Simulation summary

With DFT-PBEsol, we obtain for zinc blende AlAs (remark: without LO-TO splitting) an ω_max(Γ) of 354 1/cm. As measured, AlAs (F-43m) has a highest zone-centre phonon of 363 cm⁻¹ (zinc blende, Raman).